Calculated properties

We ran DFT (LDA) on Na2MgCd [#194] (+1.5% uniaxial deformation along [1-100]) and found that its density of states within about 0.2 eV of the Fermi level is 0.500 states/eV per atom, its energy relative to the unstrained cell is 0.469 meV/atom and its uniaxial stress, positive in tension is 0.395 GPa.
When Ba2LaFeO6 [Fm-3m] is calculated with DFT-PBE, the density is 6.200 g/cm³, the mean distance to the nearest neighbour is 2.154 Å, the lattice constant a is 8.461 Å and the mean distance from the Ba site to its 6 nearest neighbours is 3.000 Å.
We ran DFT-PBEsol on Fe3NiB2 [#42] (-1% uniaxial deformation along [001]) and found that its volume is 8.6 Å³/atom.
We ran mBJ on defect chalcopyrite cadmium indium telluride (in the CdGa2Te4 lattice) and found that its calculated band gap is 1.55 eV. Experimentally, unstrained CdIn2Te4 (I-4) has a band gap of 1.27 eV (optical absorption).
We ran PET-OMAD-S (machine-learned potential) on Si6C5Ge [#8] (under biaxial strain of -1.2% in the (001) plane) and found that its energy relative to the unstrained cell is 4.399 meV/atom and its mean in-plane stress, positive in tension is -5.114 GPa.
When SnSi2CGe2 [Imm2] is calculated with DFT-PBEsol, the lattice constant a is 3.616 Å, the lattice constant b is 3.837 Å, the lattice constant c is 16.45 Å, the density is 4.835 g/cm³ and the mean distance to the nearest neighbour is 2.226 Å.
When TaWMo [P3m1] is calculated with DFT-PBE, the lattice constant a is 3.039 Å, the lattice constant c is 6.441 Å, the density is 14.85 g/cm³ and the mean distance to the nearest neighbour is 2.725 Å.
When alpha-germanium is calculated with DFT-PBE, the bulk modulus is 61 GPa. When it is measured, the bulk modulus is 75 GPa (4-coordinated).
We ran MACE-MPA-0 (machine-learned potential) on SrPbRu2O6 [Amm2] (+2.4% biaxial strain in the (001) plane, other dimensions held) and found that its energy relative to the unstrained cell is 12.61 meV/atom and its mean in-plane stress, positive in tension is 6.283 GPa.
We ran revTPSS on In4Ga2N3As3 [#8] and found that its density of states within about 0.4 eV of the Fermi level is 0.133 states/eV per atom.
When Y2GeSiO7 [#8] (under biaxial strain of -0.75% in the (010) plane) is calculated with HSE06@PBE, the calculated smallest direct gap is 6.195 eV.
We ran DFT-PBEsol on KBe2BO3F2 [R32] (+1.6% uniaxial strain along [11-20]) and found that its mean electron mass is 0.58 m_e.